First-principles data

tetragonal Mn₄SiTe₂ (space group #139)
functional: the RPA on the spins' coupling (on r2SCAN+U's orbitals)
FM stabilisation energy in the random-phase approximation (RPA): -455 meV per magnetic atom

monoclinic Li₅N (space group #15)
functional: DFT-r2SCAN
theoretical density: 0.84 g/cc
energy relative to competing phases: 37 meV atom⁻¹
cohesive energy E_c: 2.37 eV/atom
D(E_F): 0.26 per eV per atom

monoclinic Bi₂HfNiO₆ (space group #11)
functional: r2SCAN+U+rVV10
V/N: 12.7 A^3/atom

monoclinic As₈LiV₇ (space group #12), (111̄) surface plane
functional: DFT-r2SCAN
E_surf: 1.32 J/m²

monoclinic ClSV (space group #11), (102) surface plane
functional: r2SCAN+rVV10
E_surf: 0.26 J/m²

triclinic HfPd₂Se₆Ta (space group #2)
functional: r2SCAN+rVV10
theoretical density: 7.68 g/cc
energy relative to competing phases: 47 meV atom⁻¹
cohesive energy E_c: 4.89 eV/atom
D(E_F): 0.09 per eV per atom

rhombohedral CaNbSe₃ (space group #148)
functional: constrained RPA (on r2SCAN's bands without spin)
intra-atomic exchange parameter J_cRPA for the frontier d states: 0.22 eV
energy cost of moving an electron between two ions divided by the hopping broadening of its orbitals: 0.84
U_cRPA/W for the frontier d states: 1.38
Hubbard parameter U of the frontier d bands in the constrained random-phase approximation: 1.7 eV

tetragonal Ba₃S₇Zr₂ (space group #136)
functional: r2SCAN+rVV10
V/N: 26.6 A^3/atom
experiment: volume 26.32 Å³/atom (153 K, diffraction)

monoclinic BaO₄Ti₂ (space group #13)
functional: r2SCAN+U
theoretical density: 4.81 g/cc
energy relative to competing phases: 57 meV atom⁻¹

trigonal AgS₂Sc (space group #156)
functional: AFQMC on cohesion (against r2SCAN)
auxiliary-field quantum Monte Carlo correction to the cohesive energy: -0.02 eV/atom

tetragonal BrF₄K₂NaSeZr (space group #107)
functional: SCAN
formation enthalpy: -2.88 eV/atom

orthorhombic CdSe₂Tl₂ (space group #72), (010) surface plane
functional: r2SCAN+rVV10
E_surf: 0.26 J/m²